CdCN2 in I-4m2
functional: DFT (LDA)
volume: 16 Å³ per atom
experiment: CdCN2 (R-3m): volume 13.10 Å³/atom (diffraction)

TaV3C4 in Pm-3m
functional: DFT-PBEsol
calculated band gap: 0.0 eV

HfTaWMo in Pmmm, constrained to the TiTaWMo lattice
functional: hybrid DFT (HSE06)
density of states within about 0.2 eV of the Fermi level: 0.931 states/eV per atom
mean Fermi velocity: 6.250 10⁵ m/s

WVRh6 in P-6m2
functional: HSE12
calculated band gap: 0.0 eV

Zn6SeO5 in P31m
functional: DFT-PBEsol
volume: 13 Å³ per atom

MgSc3Ag2 in P4/mmm
functional: PET-MAD-S 1.6 (machine-learned potential)
shear modulus (Hill average): 30.12 GPa
Young's modulus (Hill average): 78.03 GPa
elastic constant C11: 88.26 GPa
elastic constant C12: 56.23 GPa
elastic constant C13: 51.21 GPa
elastic constant C33: 79.46 GPa

V3NbRu2 in P4/mmm
functional: DFT (r2SCAN)
resistivity from phonons at 300 K (in the basal plane): 43.47 μΩ cm
resistivity from phonons at 300 K (along c): 55.97 μΩ cm
electron-phonon coupling constant λ: 0.879
electrons' mean free path at 300 K: 3.240 nm

Sb3AlNAs3 in Cm
functional: SOGGA
volume: 23 Å³ per atom

SrCa2LaRh in P4/mmm
functional: DFT (r2SCAN)
formation energy: -0.3 eV per atom

TaNiGe in P-6m2
functional: DFT-PBEsol
elastic Debye temperature: 363.0 K

KAgGeCl6 in F-43m
functional: r²SCANh
calculated smallest direct gap: 2.934 eV

Pb3SnS3Se in R3m
functional: hybrid DFT (HSE06)
volume: 27 Å³ per atom

TiSnPtSe6 in P312, pressure: 6 GPa
functional: r²SCAN+rVV10
volume: 21 Å³ per atom

WMoC in P-3m1
functional: optB86b-vdW
formation energy: -0.1 eV per atom

Ti2MoAl3 in Cmmm
functional: hybrid DFT (HSE06)
calculated band gap: 0.0 eV

Ba2RuZnO6 in Fm-3m
functional: PBEsol+DMFT
remark: not the ground state
largest lasting moment of a d shell in the paramagnet: 1.446 μB
largest instantaneous moment of a d shell: 2.106 μB